Simulation summary

Within PBEsol, AgAu (I4_1/amd) is found to have a volume per atom of 16.8 A^3/atom.
Within HSE06, AgGa2Zr (P4/mmm) (under 3 GPa) is found to have a volume per atom of 17.2 A^3/atom.
CdGeO6Te (P312) was studied in PBEsol, where its volume per atom equals 12.0 A^3/atom.
RhS2Te (C2/m) was studied in HSE06, where its volume per atom equals 20.8 A^3/atom.
Br2I4NaRb2Rh (C2/m) (under 4 GPa) was studied in PET-OMat-S (machine-learned potential), where its volume per atom equals 31.2 A^3/atom.
Within LC-ωPBE, ordered Ge0.125Si0.875 (Cm) is found to have a volume per atom of 19.8 A^3/atom.
Within MACE-MPA-0+D3(BJ) (machine-learned potential), lead zirconate (R-3c) is found to have a volume per atom of 14.4 A^3/atom. Experimentally, PbZrO3 (Pbam) has a volume of 14.25 Å³/atom (300 K, diffraction).
Within PBEsol, AgGaZr4 (I422) (-1.6% axial strain in the [100] direction) is found to have a volume per atom of 20.0 A^3/atom.
MgC2 (P42/mnm) (+0.5% biaxial strain in the (001) plane) was studied in PBEsol, where its volume per atom equals 12.7 A^3/atom.
Within HISS, Ta3Ge5As (C2) is found to have a volume per atom of 15.8 A^3/atom.
Within HSE06, Sn2YZr (Pm) is found to have a volume per atom of 24.9 A^3/atom.
Within rMS-RPBEl, LaCr2Si2C (P4/mmm) (-0.5% uniaxial strain along [001]) is found to have a volume per atom of 14.4 A^3/atom.